Experimentally, BeO (P63mc) has a highest zone-centre phonon of 1097 cm⁻¹ (bromellite, Raman). optB88-vdW predicts that wurtzite beryllium oxide (remark: without LO-TO splitting) has a highest zone-center phonon of 878 cm⁻¹. In the lab, Na3PS4 (P-421c) shows a highest zone-centre phonon of 570 cm⁻¹ (powder, 100 K, Raman). PBE gives tetragonal sodium thiophosphate (P-421c, #114) (remark: without LO-TO splitting) a highest zone-center phonon of 540 cm⁻¹. As measured, Si (Fd-3m) has a highest zone-centre phonon of 520.2 cm⁻¹ (diamond, single crystal, 298 K, Raman scattering). PBE0 gives silicon (remark: without LO-TO splitting) a highest zone-center phonon of 531 cm⁻¹. Measurements on NaBr (Fm-3m) find a highest zone-centre phonon of 135 cm⁻¹ (film, far-infrared transmission). LDA predicts that rock salt sodium bromide (Fm-3m, #225) (remark: without LO-TO splitting) has a highest zone-center phonon of 153 cm⁻¹. When ZnMn2O4 (I41/amd) is measured, the highest zone-centre phonon is 679 cm⁻¹ (tetragonal spinel, ceramic, 300 K, micro-Raman scattering). PBE predicts that spinel zinc manganite (remark: without LO-TO splitting) has a highest zone-center phonon of 637 cm⁻¹. LAK gives V2GeC MAX phase (remark: without LO-TO splitting) a highest zone-center phonon of 661 cm⁻¹. As measured, BN (F-43m) has a highest zone-centre phonon of 1056 cm⁻¹ (zinc blende (cubic), Raman scattering). BEEF-vdW predicts that BN (F-43m) (remark: without LO-TO splitting) has a highest zone-center phonon of 1021 cm⁻¹. r²SCANh predicts that Mg3Al2Si3O12 (Ia-3d, #230) (remark: without LO-TO splitting) has a highest zone-center phonon of 1083 cm⁻¹. Measurements on BaMnO3 (P63mc) find a highest zone-centre phonon of 663 cm⁻¹ (polycrystal, 300 K, infrared reflectivity). r²SCAN+D3 gives BaMnO3 (P63mc) (remark: without LO-TO splitting) a highest zone-center phonon of 679 cm⁻¹. HSE06+D3 predicts that tetragonal bismuth oxybromide (remark: without LO-TO splitting) has a highest zone-center phonon of 485 cm⁻¹. Experiment gives GdFeO3 (Pnma) a highest zone-centre phonon of 640.5 cm⁻¹ (powder, 80 K, Raman). revPBE+D3 gives GdFeO3 (Pnma) (remark: without LO-TO splitting) a highest zone-center phonon of 564 cm⁻¹. Experiment gives KF (Fm-3m) a highest zone-centre phonon of 185.8 cm⁻¹. r²SCAN-L gives potassium fluoride (Fm-3m, #225) (remark: without LO-TO splitting) a highest zone-center phonon of 192 cm⁻¹. In the lab, ZnFe2O4 (Fd-3m) shows a highest zone-centre phonon of 647 cm⁻¹ (spinel, 300 K, Raman spectroscopy). LAK gives spinel zinc ferrite (Fd-3m, #227) (remark: without LO-TO splitting) a highest zone-center phonon of 653 cm⁻¹. In experiments on CoSb3 (Im-3), the highest zone-centre phonon is 275 cm⁻¹ (infrared reflectivity). revPBE+D3 predicts that cobalt triantimonide (Im-3, #204) (remark: without LO-TO splitting) has a highest zone-center phonon of 288 cm⁻¹. rev-vdW-DF2 gives hexagonal magnesium diboride (remark: without LO-TO splitting) a highest zone-center phonon of 684 cm⁻¹. Experimentally, ZnWO4 (P2/c) has a highest zone-centre phonon of 906.9 cm⁻¹ (wolframite, 298 K, highest Raman-active mode, Ag; infrared modes not listed, Raman spectroscopy). PBE+U predicts that sanmartinite (zinc tungstate) (remark: without LO-TO splitting) has a highest zone-center phonon of 861 cm⁻¹.